DFT results

Sn2(BF4)F3 [No. 15] by DFT-HSE06 -> calculated minimum vertical gap between the valence and conduction bands 5.34 eV
Rb2PtC2 [P-3m1] by r2SCAN+rVV10 -> calculated minimum vertical gap between the valence and conduction bands 1.22 eV
KMgAs [F-43m] by DFT-HSE06 -> calculated minimum vertical gap between the valence and conduction bands 1.35 eV
LiGe2N3 [No. 36] by DFT-r2SCAN -> calculated minimum vertical gap between the valence and conduction bands 3.48 eV [expt.: band gap = 3.9 eV (powder, diffuse reflectance)]
Li2TiGeO5 [No. 31] by DFT-r2SCAN -> calculated minimum vertical gap between the valence and conduction bands 4.31 eV
tetragonal PbTiO3 by DFT-HSE06 -> calculated minimum vertical gap between the valence and conduction bands 3.98 eV
NaSbN2 [No. 166] by DFT-r2SCAN -> calculated minimum vertical gap between the valence and conduction bands 2.47 eV
RbVMoO6 [No. 9] by DFT-r2SCAN -> calculated minimum vertical gap between the valence and conduction bands 2.79 eV
BaCN2 [No. 161] by r2SCAN+rVV10 -> calculated minimum vertical gap between the valence and conduction bands 3.12 eV
Na2TiO3 [No. 12] by DFT-HSE06 -> calculated minimum vertical gap between the valence and conduction bands 4.89 eV, crystal density 3.51 g/cm³ [expt.: Na2TiO3 (phase not stated): density = 3.19 g/cm³]
CuCd2InSe4 [No. 121] by DFT-HSE06 -> calculated minimum vertical gap between the valence and conduction bands 1.04 eV [expt.: CuCd2InSe4 (alloy, F-43m): band gap = 1.05 eV]
NaGeBr3 [No. 9] by r2SCAN+rVV10 -> calculated minimum vertical gap between the valence and conduction bands 2.40 eV